At the r2SCAN+rVV10 level, Hg$_{4}$Cu$_{8}$AgSi$_{3}$Te$_{8}$Se$_{8}$ (C2) shows a density of 6.55 g/cm^3, an energy relative to competing phases of 68 meV per atom, a cohesive energy of the solid of 3.16 eV/atom and an electronic density of states at the Fermi level N(E$_{F}$) of 0.36 per eV per atom.
At the hybrid DFT (HSE06) level, chalcopyrite MgSnAs2 (I-42d) shows a theoretical bandgap of 1.2 eV.
At the r2SCAN+rVV10 level, IrPb$_{15}$Te$_{24}$ (P1) shows a heat of formation of -0.3 eV/atom.
According to DFT (r2SCAN), AlAu$_{3}$Pd$_{4}$ (I4/mmm) has a density of 13.81 g/cm^3, an energy relative to competing phases of 8 meV per atom, a cohesive energy of the solid of 4.15 eV/atom and an electronic density of states at the Fermi level N(E$_{F}$) of 0.18 per eV per atom.
According to DFT (r2SCAN), CaYMg6 (Amm2) has a mean E$_{vac}$ for a set of vacancies of 1.17 eV.
At the DFT (r2SCAN) level, RuSr (Pm$\bar{3}$m) (no spin) shows a density of 6.86 g/cm^3, a cohesive energy of the solid of 3.11 eV/atom and an electronic density of states at the Fermi level N(E$_{F}$) of 1.97 per eV per atom.
According to DFT (r2SCAN), Al$_{2}$Fe$_{3}$Si$_{3}$ (P$\bar{1}$) has a heat of formation of -0.3 eV/atom.
According to DFT (r2SCAN), Pt$_{2}$La$_{3}$Si$_{3}$ (Cmcm) has a magnetic moment of 0.0 μB/atom.
At the DFT (r2SCAN) level, TlBC4N4 (I41/a) shows a heat of formation of 0.2 eV/atom.
At the DFT (r2SCAN) level, a (1 1 1)-oriented Mo$_{2}$TiB$_{2}$ surface (P4/mbm) shows a work function Φ of 4.5 eV.
At the r2SCAN+U level, Ti$_{4}$MnNiZnMgO$_{12}$ (P1) shows a mean atomic volume of 10 Å³/atom.
At the r2SCAN+rVV10 level, CsUBr6 (R-3) shows a heat of formation of -1.7 eV/atom.
At the G0W0 from r2SCAN level, ReO$_{2}$F$_{3}$ (Cmce) shows an offset of the lowest direct bandgap above the fundamental bandgap in one-shot GW before excitonic corrections of 0.00 eV.
At the DFT (r2SCAN) level, the (10-1) surface of Hf2TaC2 (C2/c) shows a surface energy of 2.1 J/m2.
According to r2SCAN+rVV10, InSb$_{3}$Se$_{6}$ (P2$_{1}$/m) has a theoretical bandgap of 0.4 eV.
According to DFT (r2SCAN), CuNa$_{2}$P (Cmcm) has a mean atomic volume of 19 Å³/atom. Experiment gives it a volume of 20.05 Å³/atom (diffraction).